First-principles data

When LuNbO4 in Cmmm is calculated with DFT-PBE, the calculated energy band gap is 2.3 eV.

We ran DFT-PBEsol on a free-standing 2D crystal of ordered GaSe0.5S0.5 (biaxially strained in plane by +3%) (remark: without LO-TO splitting) and found that its highest Γ-point phonon frequency is 326 1/cm.

We ran r2SCAN+D3(BJ) on K2NaAsCl6 in Fm-3m, No. 225 (at 2 GPa) and found that its mh* (harmonic average over directions) is 2.085 mₑ.

When CaRuO2Se in P4/mmm, No. 123 is calculated with DFT-PBE (remark: doubtful), the spin polarisation near the Fermi level is 17.31 % and the highest spin magnetic moment among all atomic sites is 0.382 μ_B.

When Li2MnTa3O8 in R3m, No. 160 is calculated with DFT-r2SCAN, the calculated energy band gap is 0.0 eV.

When Nb2W3 in Fmmm, No. 69 (ε_biax = +3% in the (001) plane, all other strains zero) is calculated with AM05, the calculated energy band gap is 0.0 eV.

When GaSbSe3 in Pnma, No. 62 is calculated with DFT (LDA), the V/N is 26 Å3/atom.

We ran Stillinger-Weber (force field) on ordered Cd0.5Hg0.5Te in P-4m2, No. 115 (uniaxially strained by -2% along [100]) (remark: without LO-TO splitting) and found that its highest Γ-point phonon frequency is 196 1/cm.

We ran MACE-MPA-0 (machine-learned potential) on CuPt-ordered In0.5Ga0.5Sb in R3m, No. 160 and found that its V/N is 33 Å3/atom.

When ScPb2NbO6 in Amm2, No. 38 is calculated with MACE-MPA-0 (machine-learned potential), the bulk modulus B0 is 93 GPa.

When HfMoSe5 in I4mm, No. 107 is calculated with PET-MAD-S 1.6 (machine-learned potential), the lowest ω_opt(Γ) (< 0 if imaginary) is -47.13 1/cm.

When InGa3N4 in P3m1 is calculated with DFT-PBEsol, the formation enthalpy is -0.4 eV per atom.

When RbPtVF6 in Imma is calculated with DFT-r2SCAN, the net spin moment is 0.0 μ_B/atom.

We ran SCAN on Re3B in Cmcm, No. 63 and found that its near-Fermi-level density of states (DOS, window half-width ≈ 0.2 eV) is 0.516 states/eV per atom.

We ran DFT-PBEsol on MoSiC2 in P6_3mc, No. 186 (uniaxially strained by -1% along [0001]) and found that its mean lateral strain ε_lat is 0.275 %.

We ran DFT (LDA) on NbSSe in P3m1 and found that its calculated energy band gap is 0.0 eV.

When CsGeBrI2 in P4/mmm, No. 123 is calculated with PET-MAD-S 1.6 (machine-learned potential), the C44 is 9.93 GPa, the isotropic Poisson ratio (VRH) is 0.260, the polycrystalline longitudinal sound velocity is 2.824 km s⁻¹, the transverse elastic wave velocity in the polycrystal is 1.609 km s⁻¹ and the Debye temperature ΘD from the average sound velocity is 156.8 K.

When TiAlN2 in P-4m2, No. 115 is calculated with WC, the near-Fermi-level density of states (DOS, window half-width ≈ 0.2 eV) is 0.556 states/eV per atom and the mean carrier speed at the Fermi energy is 3.111 10⁵ m/s.

We ran SevenNet-l3i5 (machine-learned potential) on body-centered cubic Mo and found that its bulk modulus B0 is 272 GPa. Measurements on Mo (Im-3m) find a bulk modulus of 262.6 GPa (298 K, ultrasonic pulse superposition).

We ran DFT-r2SCAN on VS in Cmcm (remark: doubtful: a missing or small moment may come from starting with too little spin, or none) and found that its formation enthalpy is -1.0 eV per atom. Measurements on VS (phase not stated) find a formation enthalpy of -188 kJ/mol (298 K).

We ran MACE-MPA-0 (machine-learned potential) on HfZrCrN3 in P3m1 and found that its V/N is 11 Å3/atom.

When Ga3AlN4 in P3m1 (+2% uniaxial strain along [0001], other dimensions held) is calculated with GW (G₀W₀@PBE), the calculated energy band gap is 3.1 eV. Experimentally, Al0.25Ga0.75N (alloy, amorphous) has an optical gap of 4.1 eV (film, from transmission cutoff near 300 nm, UV-visible transmission).

We ran rVV10 on In2As4N3Sb3 in P3m1, No. 156 and found that its near-Fermi-level density of states (DOS, window half-width ≈ 0.4 eV) is 0.445 states/eV per atom.

We ran DFT-r2SCAN on ferroelectric orthorhombic ZrO2 and found that its V/N is 11 Å3/atom. Experimentally, it has a volume of 11.28 Å³/atom (diffraction).

When CaCrF4 in I4/mcm, No. 140 (spin-unpolarized) is calculated with DFT-PBEsol, the V/N is 12 Å3/atom.

We ran GLLB-SC on YScTa2O8 in P2 (+1.5% biaxial strain in the (001) plane) and found that its calculated direct band gap is 6.917 eV.

When TaSiC2 in P6_3mc, No. 186 is calculated with SevenNet-0 (machine-learned potential) (remark: without LO-TO splitting), the highest Γ-point phonon frequency is 792 1/cm.

We ran revTPSS on Pt2NiCu3 in P-3m1, No. 164 (remark: doubtful: it includes the strain energy of another functional's geometry) and found that its formation enthalpy is 0.0 eV per atom.

We ran DFT-PBEsol on tausonite (SrTiO3) (biaxially strained by +3% in the (001) plane) (remark: doubtful) and found that its elastic strain energy is 22.88 meV atom⁻¹.

We ran DFT (LDA) on Cd5ZnO6 in P-3m1, No. 164 and found that its V/N is 12 Å3/atom.

We ran LAK on CuGe2 in I4/mcm (started as Fmmm) (remark: doubtful: it includes the strain energy of another functional's geometry) and found that its formation enthalpy is 0.4 eV per atom.

When Sn3C2Ge in I-4m2 (-1% uniaxial strain along [110]) is calculated with DFT-PBEsol (remark: doubtful), the near-Fermi-level density of states (DOS, window half-width ≈ 0.2 eV) is 0.130 states/eV per atom.